{"compound": "HfMn3B2", "space_group": "P6/mmm", "method": "r²SCAN", "reflectivity (450 nm) [%]": 47, "reflectivity (550 nm) [%]": 48, "reflectivity (633 nm) [%]": 51, "reflectivity (650 nm) [%]": 52}
{"compound": "Gd2Cu2O2TeSe", "space_group": "P4mm", "method": "r²SCAN", "effective density of states in the valence band at 300 K [cm⁻³]": 8.6e+19, "ΔE to next VB (same spin) [eV]": 0.00, "absolute energy difference between the majority- and minority-spin VBMs [eV]": 0.01}
{"compound": "RbAlThS4", "space_group": "P2_1/m", "method": "r²SCAN+rVV10 shifted to the HSE06 gap", "n(589 nm, E ⊥ ab)": 2.25, "n_b(589 nm)": 2.34, "refractive index at 589 nm for light polarized along a": 2.37}
{"compound": "copper germanium telluride", "space_group": "Imm2", "method": "r²SCAN+rVV10", "absorption cross section per particle volume (C_abs/V) for a small sphere immersed in water, 400 to 700 nm [μm²/μm³]": 10, "absorption cross section per particle volume (C_abs/V) for a small sphere immersed in water, 700 to 1350 nm [μm²/μm³]": 6.6}
{"compound": "Rb2PbHgF6", "space_group": "Fm-3m", "method": "r²SCAN+SOC", "r²SCAN energy gap with spin-orbit interaction [eV]": 2.29}
{"compound": "Li4Sc3PuSe8", "space_group": "R-3m", "method": "r²SCAN", "net magnetization [T]": 0.17}
{"compound": "C4H5CuN2S3", "space_group": "P21/c", "method": "r²SCAN+rVV10", "m_e* (8° from [001]) [m₀]": 2.6, "electron mass parallel to the b-axis [m₀]": 5.9, "conduction-band effective mass 8° off the bc-plane normal [m₀]": 18}
{"compound": "Na2Co2F7", "space_group": "C2/m", "method": "r²SCAN+U", "effective electron mass in the a direction [m₀]": 5.4, "electron mass parallel to the b-axis [m₀]": 16}
{"compound": "Sr2TiIrO6", "space_group": "C2/m", "system": "193Ir Mössbauer spectrum", "method": "r²SCAN", "δ_IS (Ir, rel. to Ir metal) [mm/s]": -0.97}
{"compound": "C12H10Cl2HgN2O4", "space_group": "P-1", "method": "r²SCAN+rVV10", "energy above the convex hull [meV per atom]": 214, "E_coh [eV atom⁻¹]": 4.89, "mass per unit volume [g/cm3]": 2.55, "formation enthalpy with spin-orbit coupling [eV atom⁻¹]": -0.366}
{"compound": "Rb2ThCl8", "space_group": "C2/m", "method": "HSE", "computed smallest valence-to-conduction band separation at the same k-point [eV]": 4.35, "computed E_g^SOC [eV]": 4.35, "computed minimum direct band gap with spin-orbit coupling [eV]": 4.35}
{"compound": "KSb3O5", "space_group": "P2_1/c", "method": "HSE", "computed smallest valence-to-conduction band separation at the same k-point [eV]": 4.19, "computed E_g^SOC [eV]": 4.11, "computed minimum direct band gap with spin-orbit coupling [eV]": 4.15}
{"compound": "RuSb2O6", "space_group": "P4_2/mnm", "method": "r²SCAN", "Bader partial charge averaged over Ru sites [e]": 1.40, "Bader partial charge averaged over Sb sites [e]": 2.94, "Bader partial charge averaged over O sites [e]": -1.21}
{"compound": "Ca2Cu3O5", "space_group": "Immm", "method": "r²SCAN shifted to the HSE06 gap", "absorption threshold for vertical transitions at α = 1 μm⁻¹ [eV]": 3.10, "computed E_onset − E_g [eV]": 0.51, "absorption threshold for vertical transitions at α = 10 μm⁻¹ [eV]": 3.32, "optical absorption coefficient for vertical transitions at a wavelength of 589 nm [per μm]": 0.00, "photovoltaic efficiency limit of a 0.5 μm film from direct optical transitions [%]": 2.8}
{"compound": "SrYSe2", "space_group": "R-3m", "method": "r²SCAN+rVV10", "lightness in the CIE L*a*b* color space": 33, "CIELAB a*": 27, "b* coordinate in CIELAB colour space": -5, "CIELAB chroma C*": 28}
{"compound": "SrAu5", "space_group": "P6/mmm", "experiment": "volume = 21.10 Å³/atom (diffraction)", "method": "r²SCAN", "V/N [A^3/atom]": 21}
{"compound": "Y2Fe2Co15", "space_group": "R-3m", "method": "r²SCAN", "ρλ figure of merit along the worst transport axis [×10⁻¹⁶ Ω m²]": 18.0, "spin polarization of the current [%]": 80}
{"compound": "Li2Mn3CrO8", "space_group": "C2/m", "method": "r²SCAN+U", "average Bader volume per Li atom [Å3]": 3.1, "average Bader volume per Mn atom [Å3]": 7.1, "average Bader volume per Cr atom [Å3]": 7.7, "average Bader volume per O atom [Å3]": 13.0}
{"compound": "Ba3Ga2Sb4", "space_group": "C2/m", "method": "r²SCAN+rVV10", "imaginary part of the dielectric constant due to interband transitions at 3 eV": 14, "imaginary part of the dielectric constant due to interband transitions at 5 eV": 7.7}
{"compound": "Ti5Al", "space_group": "P-62m", "method": "r²SCAN", "number of interstitial electrons per formula unit": 0.02}
{"compound": "YRh3", "space_group": "P6_3/mmc", "method": "r²SCAN", "Y-4d N(E_F) per eV per Y atom": 0.29, "Rh-4d N(E_F) per eV per Rh atom": 0.88}
{"compound": "La3Y2Se6", "space_group": "R-3m", "method": "r²SCAN+rVV10", "plasma frequency [eV]": 2.94, "√⟨v_F²⟩ [×10⁵ m/s]": 5.14, "ρ_0λ product [×10⁻¹⁶ Ω m²]": 31.3, "smallest principal plasma frequency [eV]": 0.29, "maximum Drude plasma frequency [eV]": 3.60, "ρλ along the most favorable axis [×10⁻¹⁶ Ω m²]": 21.0}
{"compound": "IrCu2Ga8", "space_group": "C2/m", "method": "r²SCAN", "plasma frequency [eV]": 5.68, "√⟨v_F²⟩ [×10⁵ m/s]": 8.42, "ρ_0λ product [×10⁻¹⁶ Ω m²]": 13.6, "smallest principal plasma frequency [eV]": 3.75, "maximum Drude plasma frequency [eV]": 6.70, "ρλ along the most favorable axis [×10⁻¹⁶ Ω m²]": 10.1}
{"compound": "LaSc2Cu6", "space_group": "P6/mmm", "method": "r²SCAN", "average Bader volume per La atom [Å3]": 20.2, "average Bader volume per Sc atom [Å3]": 11.8, "average Bader volume per Cu atom [Å3]": 18.3}
{"compound": "KNa5P2", "space_group": "Immm", "method": "r²SCAN+rVV10", "energy separation ΔE to the next valence band [eV]": 0.03}
{"compound": "Hf2Ni2Sn", "space_group": "Cmmm", "method": "r²SCAN", "average Bader volume per Hf atom [Å3]": 14.6, "average Bader volume per Ni atom [Å3]": 15.4, "average Bader volume per Sn atom [Å3]": 25.8}
{"compound": "Cu5Al6", "space_group": "Immm", "method": "r²SCAN", "stiffness coefficient c11 [GPa]": 233, "stiffness coefficient c12 [GPa]": 113, "stiffness coefficient c13 [GPa]": 38.7, "stiffness coefficient c22 [GPa]": 149, "stiffness coefficient c23 [GPa]": 112, "stiffness coefficient c33 [GPa]": 214}
{"compound": "Ca2MgBi2", "space_group": "P21/c", "method": "r²SCAN+rVV10", "energy above the convex hull [meV per atom]": 26, "E_coh [eV atom⁻¹]": 3.14, "mass per unit volume [g/cm3]": 5.56, "formation enthalpy with spin-orbit coupling [eV atom⁻¹]": -0.846}
{"compound": "RbScIn2Cl6", "space_group": "R-3", "method": "r²SCAN+rVV10", "CBM effective mass [m₀]": 4.60}
{"compound": "Ti2CoRhBi2", "space_group": "Pm", "method": "r²SCAN", "CBM effective mass [m₀]": 2.60}
{"compound": "Ir3PtGe4", "space_group": "Pm", "method": "r²SCAN", "average Bader volume per Ir atom [Å3]": 18.6, "average Bader volume per Pt atom [Å3]": 19.0, "average Bader volume per Ge atom [Å3]": 12.9}
{"compound": "Sc8SiTe3", "space_group": "Pm", "method": "r²SCAN", "total magnetic moment per atom [μB per atom]": 0.0}